Computed values

compound; symmetry; lab value; theory; a [angstrom]; ρ [g/cm^3]; mean NN distance [angstrom]; avg. distance from Cd to its 8 NNs [angstrom]
YCd; Pm-3m; a = 3.719 Å (diffraction); DFT (PBEsol); 3.688; 6.666; 3.194; 3.194